First-principles data

- Sb<sub>2</sub>Te<sub>2</sub>O<sub>7</sub> (space group C2/m, #12): r2SCAN+rVV10 V/N 15.9 Å^3/atom
- Ge<sub>7</sub>S<sub>5</sub>SeTe (space group R3m, #160): MACE-MPA-0 (machine-learned potential) (remark: doubtful: it relaxed to a cell whose proportions differ from the given one's by over 8%) V/N 22.5 Å^3/atom
- hcp gold (space group P6<sub>3</sub>/mmc, #194), started as hcp: r2SCAN V/N 17.6 Å^3/atom; vs experiment: volume 17.77 Å³/atom (diffraction)
- BeZn<sub>4</sub>Se<sub>3</sub>Te<sub>2</sub> (space group Imm2, #44): r2SCAN V/N 23.8 Å^3/atom
- SnGeSSe (space group Pmmn, #59), at 0.5 GPa: optB88-vdW V/N 25.1 Å^3/atom
- CdHOF (space group Pmn2<sub>1</sub>, #31): PBEsol V/N 11.4 Å^3/atom
- zircon-type scandium vanadate (space group I4<sub>1</sub>/amd, #141): PET-OMAD-S+D3(BJ) (machine-learned potential) V/N 11.4 Å^3/atom; vs experiment: volume 11.72 Å³/atom (diffraction)
- nine-layer rhombohedral barium ruthenate, -3.6% uniaxial strain along [11-20]: HSE06 V/N 13.4 Å^3/atom; vs experiment: unstrained BaRuO3 (R-3m): volume 13.78 Å³/atom (diffraction)
- ilmenite-type calcium stannate: HSE06 V/N 13.3 Å^3/atom; vs experiment: volume 13.29 Å³/atom (diffraction)
- In<sub>2</sub>Al<sub>2</sub>PBi<sub>3</sub> (space group P-4m2, #115): r2SCAN V/N 31.9 Å^3/atom
- CuHf<sub>2</sub>As<sub>3</sub> (space group P-4m2, #115): PET-OMat-S (machine-learned potential) V/N 18.3 Å^3/atom
- AsSCl (space group P63mc): LDA V/N 21.2 Å^3/atom
- Ca<sub>2</sub>PdPtH<sub>8</sub> (space group C2/m, #12): r2SCAN V/N 10.8 Å^3/atom
- SiGeS4 (space group I41/a): LDA V/N 20.4 Å^3/atom
- CdZrIrNi (space group F-43m, #216): LDA V/N 15.6 Å^3/atom
- HgZn<sub>3</sub>SeTe<sub>3</sub> (space group R3m, #160), at 1 GPa: PBEsol V/N 27.5 Å^3/atom
- Mg2LaZn4 (space group I4/mmm): PBEsol V/N 18.9 Å^3/atom
- MgZn<sub>4</sub>Se<sub>5</sub> (space group R3m, #160): rev-vdW-DF2 V/N 24.2 Å^3/atom
- K3H2F (space group Immm), at 4.5 GPa: SevenNet-l3i5 (machine-learned potential) V/N 18.6 Å^3/atom
- AgCuCdSnSeS<sub>3</sub> (space group P1, #1), +1.5% biaxial strain in the (010) plane: HSE06 V/N 24.2 Å^3/atom
- Ir<sub>2</sub>NiSi<sub>6</sub> (space group P-3m1, #164): PBEsol V/N 14.5 Å^3/atom
- PtNi<sub>3</sub>O<sub>6</sub> (space group R3, #146), +3% biaxial strain in the (0001) plane: r2SCAN V/N 10.0 Å^3/atom
- GaAl<sub>2</sub>P<sub>3</sub> (space group C222<sub>1</sub>, #20): r2SCAN V/N 20.4 Å^3/atom
- BaSrPd<sub>2</sub>Ge<sub>6</sub> (space group Amm2, #38): PBEsol V/N 20.7 Å^3/atom